{"compound": "paramontroseite VO2", "space_group": "Pnma", "method": "r2SCAN+U", "stiffness coefficient c11 [GPa]": 329, "stiffness coefficient c12 [GPa]": 159, "stiffness coefficient c13 [GPa]": 128, "stiffness coefficient c22 [GPa]": 352, "stiffness coefficient c23 [GPa]": 69.5, "stiffness coefficient c33 [GPa]": 135}
{"compound": "Ba2Pd4In3Ga", "space_group": "P-4m2", "method": "r2SCAN meta-GGA", "EFG Vzz (Ba) [×10²¹ V/m²]": -1.88, "Ba-site field-gradient asymmetry parameter": 0.31, "magnitude of e²qQ/h at the Ba site [MHz]": 10.7, "highest Ba NQR frequency [MHz]": 5.44, "EFG Vzz (Ga) [×10²¹ V/m²]": 3.07, "Ga-site field-gradient asymmetry parameter": 0.00}
{"compound": "PdPtSn2", "space_group": "P21/m", "method": "r2SCAN meta-GGA", "⟨q_Bader⟩(Pd) [e]": -0.59, "⟨q_Bader⟩(Pt) [e]": -0.96, "⟨q_Bader⟩(Sn) [e]": 0.78}
{"compound": "Ba2SrGa", "space_group": "P4/mmm", "method": "r2SCAN meta-GGA", "Ba–Ga nearest-neighbor distance [Å]": 3.50, "nearest-neighbour spacing d(Sr–Sr) [Å]": 4.19}
{"compound": "LaBO3", "space_group": "Cmcm", "method": "r2SCAN meta-GGA", "effective mass of electrons [m_e]": 4.30}
{"compound": "BaNiF5", "space_group": "P212121", "method": "r2SCAN+U", "average volume per atom [Å3/atom]": 14}
{"compound": "Ca2Pt2Cu", "space_group": "Immm", "method": "r2SCAN meta-GGA", "unscreened plasma energy of the conduction electrons [eV]": 4.52, "smallest principal value of unscreened ħω_p [eV]": 3.73, "lowest plasmon frequency [eV]": 9.06, "quasi-static Q_LSPR (−ε1/ε2) at 633 nm": 0.07, "solar absorptance αs (opaque) [%]": 48, "luminous transmittance T_lum for a 10 nm thin film [%]": 40}
{"compound": "Rh4Zn3Sb", "space_group": "I4/mmm", "method": "r2SCAN meta-GGA", "average volume per atom [Å3/atom]": 14}
{"compound": "Zr2FeSi", "space_group": "Amm2", "method": "r2SCAN meta-GGA", "⟨q_Bader⟩(Zr) [e]": 1.36, "⟨q_Bader⟩(Fe) [e]": -1.14, "⟨q_Bader⟩(Si) [e]": -1.59}
{"compound": "Y2NiCoO6", "space_group": "R-3", "method": "r2SCAN+U", "μ_0M_s [T]": 0.33}
{"compound": "Mn2PdO6", "space_group": "P-31m", "method": "r2SCAN+SOC", "manganese orbital moment m_orb for S ∥ c [μ_B]": -0.017, "Mn orbital moment for magnetization along [1 −1 0] [μ_B]": -0.012}
{"compound": "Ba2Au3Sb", "space_group": "Fmmm", "method": "r2SCAN meta-GGA", "real permittivity ε′ at 633 nm": -1.1, "dielectric loss factor ε″ at 633 nm wavelength": 13}
{"compound": "LaTm3S6", "space_group": "P21/m", "method": "r2SCAN meta-GGA", "EFG Vzz (La) [×10²¹ V/m²]": -3.81, "La-site field-gradient asymmetry parameter": 0.32, "magnitude of e²qQ/h at the La site [MHz]": 19.0, "highest La NQR frequency [MHz]": 4.03}
{"compound": "Cs2CoPt2Se4", "space_group": "Fmmm", "method": "r2SCAN+rVV10", "average volume per atom [Å3/atom]": 28}
{"compound": "(NH4)2S2O8", "space_group": "P21/c", "experiment": "volume 9.41 Å³/atom (153 K, diffraction)", "method": "r2SCAN+rVV10", "average volume per atom [Å3/atom]": 9}
{"compound": "SrY2Ni9", "space_group": "R-3m", "method": "r2SCAN meta-GGA", "incompressibility [GPa]": 129}
{"compound": "Np2H4S", "space_group": "R-3m", "method": "r2SCAN meta-GGA", "magnetic moment [Bohr magnetons per atom]": 0.0}
{"compound": "TiS3", "space_group": "Cmcm", "experiment": "TiS3 (P21/m): hole mass 0.95 m_e (along b, nano-ARPES)", "method": "r2SCAN+rVV10", "in-plane conduction-band effective mass [m_e]": 0.67, "m*_DOS (electrons) [m_e]": 1.1, "conduction band effective density of states Nc at 300 K [per cm³]": 3.1e+19, "energy offset of the second conduction band from the first [eV]": 0.32, "hole effective mass [m_e]": 0.73, "in-plane hole effective mass [m_e]": 0.54}
{"compound": "ZrNiIr", "space_group": "Imma", "method": "r2SCAN meta-GGA", "stiffness coefficient c11 [GPa]": 353, "stiffness coefficient c12 [GPa]": 149, "stiffness coefficient c13 [GPa]": 179, "stiffness coefficient c22 [GPa]": 378, "stiffness coefficient c23 [GPa]": 152, "stiffness coefficient c33 [GPa]": 326}
{"compound": "Cs5Ti2S6", "space_group": "C2/c", "method": "r2SCAN+rVV10", "Ti magnetic moment [μ_B]": 0.36}
{"compound": "BaHfS3", "space_group": "R-3c", "method": "r2SCAN meta-GGA", "energy above the hull (EAH) [meV/atom]": 7, "cohesive energy (E_coh) [eV/atom]": 5.59, "ρ [g/cm^3]": 5.54, "energy of formation including the spin-orbit interaction [eV/atom]": -2.132}
{"compound": "SrCrO3", "space_group": "P21/m", "method": "r2SCAN+U shifted to the HSE06 gap", "n at 589 nm along the indicatrix axis 57° from the crystallographic c axis": 2.45, "index of refraction for b-polarized light (589 nm)": 3.41, "589 nm refractive index along an indicatrix axis inclined at 28° to a": 3.56}
{"compound": "Y11Pt4Ga9", "space_group": "Cmmm", "method": "r2SCAN meta-GGA", "Y–Pt nearest-neighbor distance [Å]": 2.77, "nearest-neighbour spacing d(Ga–Ga) [Å]": 2.84, "Pt–Ga nearest-neighbor distance [Å]": 2.87, "Y–Ga nearest-neighbor distance [Å]": 3.08}
{"compound": "KMnBr4", "space_group": "P-1", "method": "r2SCAN+U+rVV10 shifted to the HSE06 gap", "n(0)": 2.20, "electronic dielectric constant": 4.82, "RI at 589 nm": 2.02, "optical birefringence (λ → ∞)": 0.592, "birefringence (λ = 589 nm)": 0.333, "photon energy hν at the 1 per micron onset of direct absorption [eV]": 1.43}